compound, space group, system, method, remark, result, experiment
ZnCdS2, P3m1, under biaxial strain of +1.5% in the (11-20) plane, HSE06@PBE, -, "theoretical direct gap E_g,dir 2.235 eV", -
wurtzite AlN, -, -, DFT-PBE, -, lowest optical phonon frequency at Γ (imaginary shown as negative) 237.4 cm⁻¹; ⟨ε_∞⟩ 4.543; static refractive index n(0) averaged over directions 2.131; birefringence (n_e − n_o) 0.052, "electronic permittivity 4.6, refractive index 2.1"
Ag2Ir3Ru5, Cmmm, -, PET-OMat-S (machine-learned potential), -, formation energy per atom 0.40 eV/atom, -
BaSrZr2O6, Pmm2, -, DFT-PBE, doubtful, hole eff. mass (directional harmonic avg.) 1.333 mₑ, -
AlGa7Pt4, Amm2, -, WC, -, "near-Fermi-level density of states (DOS, window half-width ≈ 0.4 eV) 0.403 states/eV per atom", -
MgSnS2, P4mm, 1 GPa, DFT (LDA), doubtful: the gap is so narrow that the bands may be crossed or inverted, theoretical bandgap energy 0.03 eV, -
GaI3, -, 2D sheet, DFT-PBEsol, -, ionization potential (IP) 5.84 eV, -
TaSi5Ge6, P-4m2, at 2 GPa, vdW-DF, -, theoretical bandgap energy 0.00 eV, -
4H-SiC, P63mc, "-2.4% biaxial strain in the (0001) plane, other dimensions held", SevenNet-0 (machine-learned potential), -, energy difference ΔE with respect to the unstrained lattice 21.44 meV/atom; mean biaxial stress (tension positive) -14.51 GPa, -
rock-salt ZrN, -, -, rSCAN, -, "near-Fermi-level density of states (DOS, window half-width ≈ 0.2 eV) 0.323 states/eV per atom; average Fermi velocity 10.49 10⁵ m/s; isotropic shear modulus μ (Hill approximation) 161.2 GPa; polycrystalline Young's modulus (Hill) 402.2 GPa; elastic stiffness coefficient c11 566.9 GPa; elastic stiffness coefficient c12 115.0 GPa", "shear modulus 160 GPa, Young's modulus 510 GPa (fcc), C11 471 GPa (rock salt), C12 88 GPa (295 K, neutron scattering)"
NbZrTi2Ge2Si6, C222, under biaxial strain of +1.6% in the (010) plane, DFT-PBEsol, -, largest Nb–ligand distance in the first coordination shell 2.836 Å; out-of-plane strain normal to (010) -0.564 %, -
Mo2WN3, P6_3/mmc, -, PET-MAD-S 1.6 (machine-learned potential), without LO-TO splitting, ω_max(Γ) 589 cm⁻¹, -
In2NP, P-6m2, -, rVV10, -, mass per unit volume 5.083 g/cm3; average nearest-neighbour interatomic distance 2.351 Å; length of lattice vector a 4.072 Å; unit cell dimension c 6.249 Å; In-site bond length averaged over the 3 nearest neighbours 2.351 Å, -
ZnMgSSe, Pmm2, -, DFT-PBE, -, atomic volume 23.4 A^3/atom, -
Al2GaP2Sb, P3m1, -, DFT (LDA), -, atomic volume 22.7 A^3/atom, -
Ga3YN4, Pm-3m, -, PET-OMAD-S (machine-learned potential), -, K_0 166 GPa, -